First-principles data

Co3PtN (Pm-3m, No. 221), (001) in-plane biaxial strain of -2%
functional: DFT-HSE06
atomic volume: 11.2 Å³/atom

Ta3IrGa5 (P-62m, No. 189)
functional: DFT (LDA)
atomic volume: 15.2 Å³/atom

YSeI (Pmmn, No. 59)
functional: r2SCAN+D3(BJ)
atomic volume: 35.4 Å³/atom

ordered Si0.5Sn0.5 (P-6m2, No. 187), P = 0.5 GPa
functional: SCAN0
remark: doubtful: the cell may not be fully relaxed
atomic volume: 26.3 Å³/atom

zircon-type ScVO4, P = 6 GPa
functional: DFT-r2SCAN
atomic volume: 11.3 Å³/atom
experiment: ScVO4 (I41/amd) at ambient pressure: volume = 11.79 Å³/atom (296 K, diffraction)

TaSn (Cmmm)
functional: DFT-HSE06
atomic volume: 22.9 Å³/atom

Y2SiMoO8 (I-4, No. 82), (001) in-plane biaxial strain of -1.2%
functional: DFT-r2SCAN
atomic volume: 11.4 Å³/atom

Ca2LaSc (P4mm, No. 99)
functional: DFT-PBEsol
atomic volume: 34.3 Å³/atom

Ta3Mo5 (Amm2, No. 38)
functional: AM05
atomic volume: 16.0 Å³/atom

LiY2Ag (P4/mmm, No. 123)
functional: DFT-HSE06
atomic volume: 24.9 Å³/atom

OsP4 (C2221, No. 20)
functional: LAK
atomic volume: 15.9 Å³/atom

TlCl2Br (Cm), at 3 GPa
functional: SevenNet-l3i5+D3(BJ) (machine-learned potential)
atomic volume: 25.9 Å³/atom

BaTiN2 (I-42d, No. 122), P = 5 GPa
functional: DFT-r2SCAN
atomic volume: 16.3 Å³/atom

ordered Hf2Ga0.5Al0.5N (P-6m2, No. 187)
functional: DFT-PBEsol
atomic volume: 15.3 Å³/atom

Ga4AlAs3Sb2 (R3m), +1.2% biaxial strain in the (10-10) plane
functional: DFT-PBEsol
atomic volume: 25.4 Å³/atom

SrAl2S2Se2 (Cccm)
functional: PET-MAD-S 1.6+D3(BJ) (machine-learned potential)
atomic volume: 24.8 Å³/atom

Ga6Se5S (P3m1, No. 156)
functional: MACE-MPA-0+D3(BJ) (machine-learned potential)
atomic volume: 24.2 Å³/atom

TaNbAu8 (Cmmm)
functional: DFT-HSE06
atomic volume: 17.5 Å³/atom

ordered Cs1.5Rb0.5NaAs (P3m1, No. 156)
functional: SG4
atomic volume: 38.4 Å³/atom

MgBiO3 (R-3, No. 148), (10-10) in-plane biaxial strain of +1%
functional: DFT-PBEsol
atomic volume: 13.7 Å³/atom

LiSnSb (P3m1)
functional: rev-vdW-DF2
atomic volume: 27.2 Å³/atom

Na3HgF6 (R3, No. 146), P = 16 GPa
functional: DFT-HSE06
atomic volume: 11.4 Å³/atom

GaAl2N3 (Immm, No. 71)
functional: PET-OMat-S+D3(BJ) (machine-learned potential)
atomic volume: 8.6 Å³/atom

Ti6PtAu (Pm-3, No. 200)
functional: MS-B86bl
atomic volume: 16.2 Å³/atom

rhombohedral Ni3C
functional: PET-OMAD-S (machine-learned potential)
atomic volume: 9.5 Å³/atom

HfSc3Co2 (Fmm2, No. 42)
functional: DFT-r2SCAN
atomic volume: 18.3 Å³/atom

NaLi2VS2Se2 (Cmm2, No. 35)
functional: r2SCAN+D3(BJ)-ATM
atomic volume: 30.5 Å³/atom

WAl3 (P4/mmm, No. 123)
functional: DFT-r2SCAN
atomic volume: 15.5 Å³/atom

WIr (I41/amd, No. 141)
functional: DFT (LDA)
atomic volume: 14.5 Å³/atom
experiment: WIr (Pmma): volume = 14.78 Å³/atom (diffraction)

La3InO (P4/mmm, No. 123)
functional: DFT-r2SCAN
atomic volume: 26.1 Å³/atom

Bi2Se3 (C2/m, No. 12)
functional: DFT (LDA)
atomic volume: 27.3 Å³/atom
experiment: Bi2Se3 (R-3m): volume = 28.38 Å³/atom (diffraction)

Cs2CdSnI6 (Fm-3m, No. 225)
functional: PBEsol+D3
atomic volume: 42.6 Å³/atom